Calculated properties

| compound | space group | system | expt. | theory | remark | result |
|---|---|---|---|---|---|---|
| HfSSe | #160 | - | - | rev-vdW-DF2 | - | elastic constant C33 34.85 GPa; elastic constant C44 6.30 GPa; Poisson's ratio (Hill average) 0.282 |
| Ta-Ti-Co compound TaTiCo<sub>6</sub> | #187 | - | - | r2SCAN meta-GGA | - | volume 11.5 Å³ per atom |
| Hf-Mo-Co compound HfMoCo<sub>4</sub> | #216 | - | - | WC | - | density of states within about 0.2 eV of the Fermi level 1.588 states/eV per atom |
| TiSiS2 | Pmm2 | +1.5% uniaxial strain along [100] | - | PBE+D3(BJ) | - | density of states at the Fermi level 0.193 states/eV per atom; mean Fermi velocity 4.305 10⁵ m/s; energy relative to the unstrained cell 1.387 meV/atom; uniaxial stress, positive in tension 1.698 GPa |
| NiSrBaAsO<sub>6</sub> | #216 | - | - | MACE-MPA-0 (machine-learned potential) | without LO-TO splitting | highest zone-center phonon 653 cm⁻¹ |
| Al<sub>3</sub>PAs<sub>2</sub> | #156 | +1.2% biaxial strain in the (0001) plane | - | GW (G0W0@PBE) | - | theoretical band gap 1.96 eV |
| rocksalt ZrN | #225 | - | - | DFT (PBE) | - | density of states within about 0.2 eV of the Fermi level 0.327 states/eV per atom; mean Fermi velocity 10.32 10⁵ m/s |
| tantalum tungsten nitride (Ta<sub>5</sub>WN<sub>6</sub>) | #25 | - | - | r2SCAN meta-GGA | - | density 15.15 g/cm³; mean distance to the nearest neighbour 2.214 Å; lattice constant a 2.935 Å; lattice constant b 8.634 Å; lattice constant c 5.073 Å; mean distance from the W site to its 6 nearest neighbours 2.205 Å |
| tantalum niobium carbide (TaNb<sub>2</sub>C<sub>3</sub>) | #187 | - | - | r2SCAN meta-GGA | - | formation energy -0.27 eV per atom |
| YGe<sub>2</sub>GaSe<sub>5</sub> | #156 | - | - | rVV10 | - | density 5.192 g/cm³; mean distance to the nearest neighbour 2.757 Å; lattice constant a 4.020 Å; lattice constant c 15.97 Å; mean distance from the Y site to its 6 nearest neighbours 2.875 Å |
| Bi<sub>2</sub>NiSiO<sub>6</sub> | #146 | - | - | PBEsol+U | doubtful: this method may have relaxed the cell to another structure than the given one | volume 11.0 Å³ per atom |
| γ-CuTi-type AgZr | - | -1% biaxial strain in the (100) plane | - | DFT (PBEsol) | - | lowest optical phonon at the zone centre (negative if imaginary) 128.9 cm⁻¹ |
| Cd5SeTe4 | I4/mmm | at 1 GPa | Cd5SeTe4 (alloy, F-43m) at ambient pressure: band gap 1.43 eV (photoluminescence) | DFT-LDA | - | theoretical band gap 0.00 eV |
| t-BaF4Sn | - | +1% uniaxial strain parallel to [110] | - | PBE+D3(BJ) | - | volume 17.6 Å³ per atom |
| AuSbSn<sub>2</sub> | #164 | - | - | r2SCAN+rVV10 | - | theoretical band gap 0.00 eV |
| Sn2Ge3SiN8 | C2/m | - | - | AM05 | - | electron effective mass 0.19 electron masses |